First-principles data

GaMnFe2 in No. 225; PBE; Fe spin moment: 0.00 μB; Mn spin moment: 2.30 μB
cubic Laves phase Fe2Zr; r2SCAN; Fe spin moment: 2.52 μB [lab value: ordered moment = 2.11 μB (single crystal, for Fe, 4.2 K, polarized and unpolarized neutron diffraction)]
ferberite (WFeO4); RPBE; Fe spin moment: 3.33 μB [lab value: ordered moment = 4.75 μB (for Fe, at 30 K, by neutron diffraction, on a powder)]
szomolnokite (FeSO4·H2O) in C2/c; LDA; Fe spin moment: 3.27 μB
FeGeO6H6 in No. 1; B3LYP; Fe spin moment: 3.51 μB
naquite (FeSi); LAK; Fe spin moment: 1.91 μB
FeBaSi4O10 in No. 130; LAK; Fe spin moment: 3.50 μB
tetragonal FeTe in P4/nmm; HSE06+D3 (remark: D3 may have made this false); Fe spin moment: 3.30 μB [lab value: ordered moment = 2 μB (for Fe, approximate, slightly off-stoichiometric)]